Computed values

Y3ScIn4O12 (Pm)
functional: r²SCAN
average volume per atom: 12.7 Å³/atom

lutetium rhodium hydride (LuRhH6) (R-3m)
functional: r²SCAN
average volume per atom: 7.9 Å³/atom

CaNi3Si2 (P6/mmm), +1% biaxial strain in the (10-10) plane
functional: PET-OMat-S (machine-learned potential)
average volume per atom: 14.2 Å³/atom

rubidium copper bismuth phosphide (Rb5CuBiP) (R3m)
functional: GGA-PBEsol
average volume per atom: 36.3 Å³/atom

SnSi5 (P-3m1)
functional: GGA-PBEsol
average volume per atom: 21.8 Å³/atom

Ag3AsSe3 (R3c), -0.75% (0001) biaxial strain
functional: GGA-PBEsol
average volume per atom: 22.2 Å³/atom
experimental value: unstrained Ag3AsSe3 (R3c): volume = 23.06 Å³/atom (diffraction)

alpha-KrF2 (I4/mmm)
functional: PET-MAD-S 1.6+D3(BJ) (machine-learned potential)
average volume per atom: 20.0 Å³/atom

lead strontium hafnium oxide (PbSrHf2O6) (P4/mmm), pressurized to 6 GPa
functional: GGA-PBEsol
average volume per atom: 13.4 Å³/atom

AgCuBi (I4/mmm), -1.2% uniaxial strain along [100]
functional: PET-MAD-S 1.6 (machine-learned potential)
average volume per atom: 20.1 Å³/atom

Co4Pd intermetallic (I4/mmm), +1.5% (100) biaxial strain
functional: GGA-PBEsol
average volume per atom: 11.6 Å³/atom

C10H4Bi2S2 (P2_1/c)
functional: r²SCAN+D3(BJ)
average volume per atom: 14.2 Å³/atom

cesium lanthanum ruthenium oxide (Cs2LaRuO6) (Fm-3m)
functional: WC
average volume per atom: 15.9 Å³/atom

MgZn3SeTe3 (Amm2)
functional: r²SCAN
average volume per atom: 28.3 Å³/atom

face-centered cubic Ar, pressurized to 4 GPa
functional: HSE06+D3
average volume per atom: 27.2 Å³/atom

Sn2BiSbSe5 (Cmc21)
functional: r²SCAN-L
average volume per atom: 30.5 Å³/atom

CdZn5SSe5 (P3m1)
functional: GGA-PBEsol
average volume per atom: 22.7 Å³/atom